1. Ag2AlH5 (space group P4/mmm): hybrid DFT (HSE06) (remark: doubtful: it includes the strain energy of another functional's geometry) formation energy from the elements 0.43 eV atom⁻¹
2. Ge7C (space group P-43m): MACE-MPA-0 (machine-learned potential) formation energy from the elements 0.26 eV atom⁻¹
3. GdZnGa (space group P63/mmc): DFT (PBEsol) formation energy from the elements -0.59 eV atom⁻¹
4. HgGeH6 (space group Fm-3m): SevenNet-l3i5 (machine-learned potential) formation energy from the elements 0.32 eV atom⁻¹
5. LaCoSb (space group I41md): r2SCAN+rVV10 formation energy from the elements -0.61 eV atom⁻¹
6. Au5Al (space group P4/mmm): DFT (r2SCAN) formation energy from the elements -0.14 eV atom⁻¹
7. LuGd3Mn2Ga6 (space group C2/m): PBE+U formation energy from the elements -0.45 eV atom⁻¹
8. Cu2HgSiO4 (space group Pmn21): PBEsol+D3(BJ) (remark: doubtful: it includes the strain energy of another functional's geometry) formation energy from the elements -1.23 eV atom⁻¹
9. C26H12Cl4GaTe14 (space group P21/m): r2SCAN+rVV10 (remark: doubtful: it includes the strain energy of another functional's geometry) formation energy from the elements 0.24 eV atom⁻¹
10. CrPt2Sn (space group Fm-3m): hybrid DFT (HSE06) (remark: not the ground state; doubtful: it includes the strain energy of another functional's geometry) formation energy from the elements -0.49 eV atom⁻¹
11. La3Au2 (space group R-3c): WC (remark: doubtful: it includes the strain energy of another functional's geometry) formation energy from the elements -0.48 eV atom⁻¹
12. Ta2Se5 (space group Pmmn): r2SCAN+D3(BJ) formation energy from the elements -0.54 eV atom⁻¹
13. InGaSe2 (space group Imma): PET-OMat-S (machine-learned potential) formation energy from the elements -0.40 eV atom⁻¹
14. YSn2 (space group I41/amd): DFT (PBEsol) formation energy from the elements -0.43 eV atom⁻¹ [experiment: YSn2 (Cmcm): formation enthalpy = -195 kJ/mol (give or take 0.043, at room temperature, by calorimetry)]
15. BeZn3TeS3 (space group Imm2), Cm ordering, 42% unlike pairs: DFT (PBEsol) formation energy from the elements -0.69 eV atom⁻¹
16. wolframite-type GaTaO4: DFT (r2SCAN) formation energy from the elements -2.71 eV atom⁻¹